First-principles data

1. Lu2MoO5 (I4/m): r2SCAN meta-GGA average volume per atom 12.6 Å³ per atom
2. Co2RuO4 (Imm2): r2SCAN meta-GGA average volume per atom 10.1 Å³ per atom
3. Hf9Zr5Ge2O32 (P1): HSE06 hybrid DFT average volume per atom 11.0 Å³ per atom
4. Mg3ScN3 (P6_3/mcm): r2SCAN meta-GGA average volume per atom 13.1 Å³ per atom
5. GaTi3N4 (R-3m): r2SCAN meta-GGA average volume per atom 9.5 Å³ per atom
6. Cs2Hg2TeS2 (Amm2): r²SCAN+rVV10 average volume per atom 42.6 Å³ per atom
7. CaTi2Te5 (Cm): r2SCAN meta-GGA average volume per atom 29.6 Å³ per atom
8. Cu2Co3O4 (R-3m): r²SCAN+U average volume per atom 11.1 Å³ per atom
9. KLaNiN2 (Pmmn): r2SCAN meta-GGA average volume per atom 20.7 Å³ per atom
10. cubic LaCuO3: r²SCAN+U average volume per atom 11.4 Å³ per atom [observed: LaCuO3 (P4/mmm): volume = 11.59 Å³/atom (diffraction)]
11. Cu3FeGa2Rh2O9 (P-6m2): r²SCAN+U average volume per atom 11.3 Å³ per atom
12. Bi2TaO5 (P-1): r²SCAN+rVV10 average volume per atom 15.0 Å³ per atom
13. Ag3SbO3 (R3c): r²SCAN+rVV10 average volume per atom 14.6 Å³ per atom
14. Pt9Si (Cmcm): r2SCAN meta-GGA average volume per atom 15.4 Å³ per atom
15. Mg2GeO4 (Fd-3m): r2SCAN meta-GGA average volume per atom 10.0 Å³ per atom [observed: volume = 10.01 Å³/atom (diffraction)]
16. CuAuGe (Pnma): r2SCAN meta-GGA average volume per atom 16.5 Å³ per atom